Computed values

* tin oxide SnO (Pmn21, #31), +3.6% shear, axes [001] and [100]: HSE06@PBE calculated energy gap 2.00 eV [observed: unstrained SnO (P4/nmm): band gap = 0.7 eV (indirect, approximate)]
* SbGaN2 (P3m1, #156): PBEsol volumetric mass density 5.756 g/cc, mean nearest-neighbour distance 2.018 angstrom, cell parameter a 3.234 angstrom, lattice constant c 6.993 angstrom, avg. NN distance at the Sb site (4 neighbors) 2.422 angstrom
* lanthanum aluminum sulfide LaAlS3 (R3m, #160), pressure: 4.5 GPa: PBE cell parameter a 6.492 angstrom, lattice constant c 8.134 angstrom, volumetric mass density 4.397 g/cc, mean nearest-neighbour distance 2.428 angstrom, avg. NN distance at the Al site (6 neighbors) 2.316 angstrom
* intermetallic Fe3Al (Fm-3m, #225), pressure: 5 GPa: r²SCAN (remark: doubtful: the average over energy may be far from the value at the Fermi level itself, and can even change the other way) density of electronic states g(E) within roughly 0.2 eV on either side of the Fermi level 0.937 states/eV per atom, spin polarisation in the vicinity of the Fermi level -63.02 %
* AlBN2 (P3m1, #156), +2.4% strain applied along the [0001] axis: PBEsol E_strained − E_unstrained 8.628 meV atom⁻¹, uniaxial stress (tension positive) 14.09 GPa
* tantalum niobium oxide TaNbO5 (P2/m, #10): PBEsol calculated energy gap 1.84 eV
* Al4PAs2Sb (P3m1), on the lattice of Ga4PAs2Sb: HSE06 calculated minimum direct band gap 1.167 eV
* hafnium tin nitride Hf3Sn3N8 (R-3m, #166): PET-OMAD-S (machine-learned potential) (remark: without LO-TO splitting) ω_max(Γ) 731 cm⁻¹
* NaLiTaNbO6 (R3), +1.2% uniaxial strain along [0001]: MACE-MPA-0+D3(BJ) (machine-learned potential) volume 12.2 Å3/atom
* Sb2TiAlO6 (Pmm2, #25): PBE calculated energy gap 0.00 eV
* barium copper sulfide Ba2CuS3 (P-6, #174): PBEsol (remark: doubtful: it includes the strain energy of another functional's geometry) formation energy per atom -1.07 eV/atom
* fluorite-type LaH2 (Fm-3m, #225): r²SCAN bulk modulus K 64 GPa [observed: bulk modulus = 66.7 GPa (at room temperature, by high-pressure x-ray diffraction)]
* Sn3GeO8 (Cmmm), -3% uniaxial strain along [001], other dimensions held: rigid-ion Morse (force field) E_strained − E_unstrained 15.14 meV atom⁻¹, uniaxial stress (tension positive) -14.87 GPa
* gallium aluminum phosphide GaAl3P4 (Cc, #9): LDA orientationally averaged effective hole mass (harmonic average) 0.293 m₀
* Bi2O2Se (I4/mmm), -0.75% uniaxial strain along [001]: PBEsol (remark: without LO-TO splitting) ω_max(Γ) 440 cm⁻¹
* V6OsGe (Pm-3): MACE-MPA-0 (machine-learned potential) formation energy per atom -0.34 eV/atom
* Al3PAs2 (P3m1, #156): r²SCAN calculated minimum direct band gap 2.561 eV
* tantalum tungsten carbide Ta3WC4 (C2/c, #15): SevenNet-l3i5 (machine-learned potential) formation energy per atom -0.42 eV/atom
* PbCr4O9 (P2/c): r²SCAN net magnetization 0.71 μB per atom
* In2BAl2As5 (R3m, #160): r²SCAN (remark: doubtful) density of electronic states g(E) within roughly 0.2 eV on either side of the Fermi level 0.024 states/eV per atom
* AgCu2Ge (Pm): r²SCAN volumetric mass density 8.979 g/cc, mean nearest-neighbour distance 2.567 angstrom, cell parameter a 4.673 angstrom, b-axis length 4.254 angstrom, lattice constant c 5.725 angstrom, β (conventional cell) 91.60 °
* h-BN: LDA volume 8.8 Å3/atom [observed: volume = 9.04 Å³/atom (diffraction)]
* titanium selenide TiSe2, sheet, cell parameters taken from SnSe2: PBE mean nearest-neighbour distance 2.638 angstrom, height difference Δz between the highest and lowest atoms 2.806 angstrom, avg. NN distance at the Ti site (6 neighbors) 2.638 angstrom
* thallium iodide TlI, sheet, biaxially strained in plane by +3%: PBEsol E_strained − E_unstrained 9.219 meV atom⁻¹, average in-plane stress σ_2D (+ tensile, − compressive) 0.820 N/m